DFT results

LDA predicts that Cr3Pd (space group Pm-3n) (remark: doubtful: it includes the strain energy of another functional's geometry) has a formation energy of 0.20 eV/atom.
HSE06+D3 predicts that SbSeBr (space group P6_3mc) has a computed lowest direct bandgap of 1.536 eV, a Voigt–Reuss–Hill shear modulus of 10.53 GPa, a polycrystalline Young's modulus (Hill) of 26.68 GPa, a C11 of 58.78 GPa, a C12 of 21.10 GPa and a C13 of 6.73 GPa.
Experimentally, unstrained CdF2 (Fm-3m) has an electron mass of 0.4 m_e. r2SCAN gives CdF2 (space group Pnma) (+3% equibiaxial strain in (010)) an effective mass of electrons of 0.36 m_e.
LDA predicts that Ag3CuSe2 (space group R32) (-1% equibiaxial strain in (11-20)) has a mean atomic volume of 19.4 A^3/atom.
r2SCAN gives Sn3Ge3Se5Te (space group P4mm) (+1.6% biaxial strain in the (001) plane) a total energy per atom referenced to zero strain of 5.307 meV per atom and a direction-averaged in-plane stress σip (positive for tension) of 2.044 GPa.
HSEsol predicts that Rb3RuH6 (space group Fm-3m) (pressure: 3 GPa) has a largest local spin magnetic moment μ_spin of 0.953 μB.
r2SCAN predicts that BaPd2Sb2 (space group I4/mmm) (+1.2% uniaxial strain along [100]) has an electronic density of states near the Fermi level (within about 0.2 eV) of 0.404 states/eV per atom, a total energy per atom referenced to zero strain of 1.055 meV per atom and a longitudinal stress in uniaxial tension (+) or compression (−) of 1.164 GPa.
r²SCAN+SOC predicts that Mn2Hf2CSi2 (space group I4/mmm) (without spin polarization) has an electronic density of states near the Fermi level (within about 0.4 eV) of 0.820 states/eV per atom.
LDA predicts that VTeS (space group P2/m) (without spin polarization) (remark: doubtful: it includes the strain energy of another functional's geometry) has an energy relative to the solution obtained from ferromagnetic initial spins of -83.57 meV per V atom.
HSEsol predicts that CsLaTi2O6 (space group P4/mmm) has a computed lowest direct bandgap of 2.990 eV.
HSE06+D3 gives C4H15B11Br6Ge (space group P-1) (remark: doubtful) a reciprocal of the direction-averaged inverse hole effective mass of 2.523 m_e.
r2SCAN gives MnNi2Al3 (space group P4/mmm) (remark: not the ground state; doubtful) a formation energy of -0.56 eV/atom.
PBEsol predicts that Cd4SnSiO8 (space group P2/m) has a frequency of the lowest Γ-point optical mode (negative values denote imaginary frequencies) of 22.70 cm-1.
HSE06+D3(BJ) predicts that C7H5Cl2NO2 (space group P-1) (using the C7H5Br2NO2 cell parameters) has a computed bandgap energy of 3.83 eV.
PBEsol+U+SOC gives YUO4 (space group P4/mmm) (+2.4% biaxial strain in the (001) plane) a largest local spin magnetic moment μ_spin of 0.922 μB and a highest atom-resolved orbital moment mL in absolute value of 1.482 μB.
r2SCAN predicts that WC-type ZrTe (+1.5% uniaxial strain parallel to [1-100]) (remark: doubtful: the average over energy may be far from the value at the Fermi level itself, and can even change the other way) has an electronic density of states near the Fermi level (within about 0.2 eV) of 0.146 states/eV per atom.
PBEsol predicts that SrPb2Te3 (space group P-3m1) (remark: without LO-TO splitting) has a top zone-centre optical mode of 136 cm-1.
HSE06 predicts that V3MoC4 (space group I4/mmm) (remark: doubtful: it includes the strain energy of another functional's geometry) has a formation energy of -0.37 eV/atom.
r²SCAN+rVV10+SOC predicts that TcCl6 (space group P-31m) has an electronic density of states near the Fermi level (within about 0.2 eV) of 0.476 states/eV per atom, a largest local spin magnetic moment μ_spin of 1.109 μB and a highest atom-resolved orbital moment mL in absolute value of 0.060 μB.
M08-HX predicts that LiSbS2 (space group Pnma) (pressure: 3 GPa) has a computed lowest direct bandgap of 4.919 eV and a median energy of optical excitations of 7.731 eV.
PET-OMat-S (machine-learned potential) gives Ti4AlN4 (space group I4/m) a formation energy of -1.46 eV/atom.
When C8H4N2 (P21/c) at ambient pressure is measured, the volume is 11.77 Å³/atom (293 K, diffraction). rVV10 gives C8H4N2 (space group P2_1/c) (pressure: 1.5 GPa) a mean atomic volume of 10.0 A^3/atom.
PET-OMat-S (machine-learned potential) predicts that W6CoMn2Ni3 (space group P4mm) has a C11 of 435.5 GPa, a C12 of 134.4 GPa, a C13 of 179.2 GPa, a C33 of 295.6 GPa and a C44 of 108.5 GPa.
HSE06 predicts that Ag5NiSn2 (space group R3m) (using the Cu5NiSn2 cell parameters) has a computed bandgap energy of 0.00 eV.